Calculated properties

HfPtS4 (P2/m, #10), -1.5% [100] uniaxial strain | HSE06@PBE | theoretical smallest direct gap 1.798 eV
WSTe, sheet | HSE06 | theoretical smallest direct gap 2.199 eV
AgO4I (I-42m, #121), under biaxial strain of +2.4% in the (001) plane | r2SCAN | theoretical smallest direct gap 0.834 eV
Tl2Ge2Cl3Br3 (P-4m2, #115), at a pressure of 0.5 GPa | HSE06@PBE | theoretical smallest direct gap 0.579 eV
SnSi4 (R-3m) | RPBE (remark: doubtful: the gap is so narrow that the bands may be crossed or inverted) | theoretical smallest direct gap 0.147 eV
Bi2O2Se (I4/mmm, #139), at a pressure of 4.5 GPa | HSE06@PBE | theoretical smallest direct gap 2.199 eV
Cd2BVO6 (R3), on the lattice of Mg2BVO6 | HSE03 | theoretical smallest direct gap 3.754 eV
MgCdHF3 (Cmcm), +1% biaxial strain in the (001) plane | HSE06+D3(BJ) | theoretical smallest direct gap 6.303 eV
Ga8P3As3Sb2 (Pm, #6), under +1.8% shear between [001] and [010] | PBE0@PBE (remark: doubtful: a single step from semilocal orbitals may not be sound here) | theoretical smallest direct gap 1.453 eV
Zr3GeO8 (P4/mmm) | LDA (remark: doubtful: the gap is so narrow that the bands may be crossed or inverted) | theoretical smallest direct gap 0.232 eV
Sn2SSe (Pmn21, #31), under biaxial strain of -1% in the (010) plane | GW (G0W0@PBE) | theoretical smallest direct gap 1.040 eV
AlTaO4 (P-4m2, #115), at a pressure of 3 GPa | HSE06@PBE | theoretical smallest direct gap 5.078 eV
CO2 (P6222, #180), at a pressure of 6 GPa | HSEsol | theoretical smallest direct gap 8.603 eV
InGaAl2O6 (R3, #146), under biaxial strain of -1% in the (10-10) plane | PBE+D3(BJ) | theoretical smallest direct gap 3.135 eV
BAlN2 (P3m1, #156) | HSE06@PBE | theoretical smallest direct gap 5.892 eV
BaCdFeH6 (F-43m, #216) | optB88-vdW | theoretical smallest direct gap 1.543 eV
Si3Sn (P-4m2, #115), ε_biax = +1.6% in the (001) plane, all other strains zero | HSE06@PBE | theoretical smallest direct gap 1.021 eV
HfSiO4 (Cmmm, #65) | B3LYP | theoretical smallest direct gap 3.963 eV
KLiTa2O6 (R3m, #160) | HSE06 | theoretical smallest direct gap 3.320 eV
TlBe2BO3F2 (R32, #155), using the CsBe2BO3F2 cell parameters | PBEsol | theoretical smallest direct gap 4.459 eV
MgZnSiGeO6 (R3) | HSE06 | theoretical smallest direct gap 5.318 eV
YScB2O6 (R-3, #148) | HSE03 | theoretical smallest direct gap 6.286 eV
GeZrO4 (P-4m2, #115), using the HfZrO4 cell parameters | GW (G0W0@PBE) | theoretical smallest direct gap 0.821 eV
Zn2SSe, atomically thin sheet | HSE06 | theoretical smallest direct gap 2.701 eV
YAl2BN4 (Pm, #6) | PBE | theoretical smallest direct gap 2.075 eV
WSeTe (P63mc, #186) | GW (G0W0@PBE) | theoretical smallest direct gap 1.642 eV
β-SiC | LAK | theoretical smallest direct gap 5.531 eV; vs expt.: smallest direct gap 6.0 eV (cubic, 300 K)
Mg5HgS3Te3 (P3m1, #156) | r2SCAN | theoretical smallest direct gap 0.728 eV
In2AlGaAs4 (Pm, #6), +1.5% [100] uniaxial strain | PBEsol | theoretical smallest direct gap 0.145 eV
Zn2GaAl3O8 (Cm, #8), -3% [001] uniaxial strain | HSE06@PBE | theoretical smallest direct gap 4.024 eV
hexagonal ZnIn2S4 (P63mc, #186) | optB88-vdW (remark: doubtful: the gap is so narrow that the bands may be crossed or inverted) | theoretical smallest direct gap 0.141 eV; vs expt.: band gap 2.4 eV (hexagonal, powder, UV-vis diffuse reflectance)
In2Al2P3As (Pm, #6) | PBEsol | theoretical smallest direct gap 1.016 eV